Formula, Space group, Theory, G [GPa], Elastic modulus [GPa], lab value
triclinic HgIn15O24, P1, r2SCAN meta-GGA, 61, 162, -
Ba2CoMoO6, Fm-3m, r2SCAN+U, 68, 176, -
orthorhombic Ra2TeO5, Pnma, DFT (PBEsol), 45, 113, -
Ra5Hf12N18, P-31m, r2SCAN meta-GGA, 98, 244, -
orthorhombic Si2ON2, Pbcn, r2SCAN meta-GGA, 102, 243, "Si2ON2 (Cmc21): shear modulus = 90.6 GPa (polycrystal, 100% dense, ultrasonic pulse-echo overlap and resonance), Young's modulus = 230 GPa (ceramic, extrapolated to zero porosity, MgO additive, ultrasonic phase comparison)"
trigonal BiZn6Al6Ir5O24, P-3m1, r2SCAN meta-GGA, 74, 194, -
rhombohedral Sc12V8C19, R-3m, r2SCAN meta-GGA, 136, 329, -
triclinic Ga5V4O16(PO4)·H2O, P1, r2SCAN meta-GGA, 14, 33, -
Y4Hf5N10, P2/m, r2SCAN meta-GGA, 124, 307, -
orthorhombic NiIn2, Fddd, r2SCAN meta-GGA, 36, 97, -
cubic Cu4Hf3S8, P4332, r2SCAN+rVV10, 18, 51, -
Sr3CaO4, Pm-3m, r2SCAN meta-GGA, 64, 157, -
Li3CuMo2O8, R3, r2SCAN+U, 17, 45, -
Cs2PtTe2S, P21/m, r2SCAN+rVV10, 11, 29, -
tetragonal TiNi2Pd, P4/mmm, r2SCAN meta-GGA, 100, 259, -
tetragonal SrPd2As2, P4/mmm, r2SCAN meta-GGA, 32, 85, -